silicon(IV) oxide (space group No. 180), under uniaxial strain of -3.6% in the [1-100] direction, other dimensions fixed
functional: PBEsol
total energy per atom referenced to zero strain: 11.45 meV per atom
uniaxial tensile stress (negative in compression): -6.855 GPa

hafnium(IV) silicate (space group No. 115), under an applied pressure of 20 GPa
functional: HSE06@PBE
computed E_g: 4.18 eV
observed: HfSiO4 (amorphous) at ambient pressure: band gap 6.0 eV

Cu2CdPbO4 (space group No. 99)
functional: r²SCAN+rVV10
remark: doubtful: it includes the strain energy of another functional's geometry
heat of formation: -0.77 eV/atom

TaWMoP3 (space group No. 38)
functional: PET-OMat-S (machine-learned potential)
minimum optical phonon frequency ω_min at the Γ point (imaginary modes negative): 82.00 cm^-1

WMoS3Se (space group No. 156)
functional: GFN1-xTB (tight binding)
remark: doubtful: it relaxed to a cell whose proportions differ from the given one's by over 8%
computed E_g: 0.71 eV

K2PbSnO3 (space group No. 5)
functional: PBEsol
computed lowest direct bandgap: 1.177 eV

CoPt (space group No. 51)
functional: LDA
computed E_g: 0.00 eV
observed: CoPt (phase not stated): band gap 0 eV (metallic, no gap)

rhombohedral barium metatitanate, (0001) plane strained biaxially by -2%
functional: GW (G0W0@PBEsol)
computed E_g: 4.12 eV
observed: unstrained BaTiO3 (tetragonal, P4mm): band gap 3.3 eV

Gd2PtAl6Si4 (space group No. 166)
functional: PBE+U
unit-cell edge length a: 4.172 Å
lattice parameter c: 51.28 Å
observed: a = 4.162, c = 51.048 Å (293 K, diffraction)

β-carborundum, (110) plane strained biaxially by +1.5%
functional: PBEsol
total energy per atom referenced to zero strain: 7.885 meV per atom
average in-plane stress (tensile positive): 8.018 GPa

CGe4Si7 (space group No. 8)
functional: PBEsol
average DOS within approximately ±0.4 eV of the Fermi level: 0.111 states/eV per atom
Voigt–Reuss–Hill shear modulus: 56.72 GPa
Hill Young's modulus E_H: 141.1 GPa
ν_VRH: 0.243
Vickers hardness predicted by an empirical model: 8.565 GPa
longitudinal wave velocity of the polycrystalline aggregate: 6.766 km/s

Ni-diopside (CaNiSi2O6), under uniaxial strain of +2% in the [001] direction, other dimensions fixed
functional: PBE
magnetic moment per atom: 0.20 μ_B/atom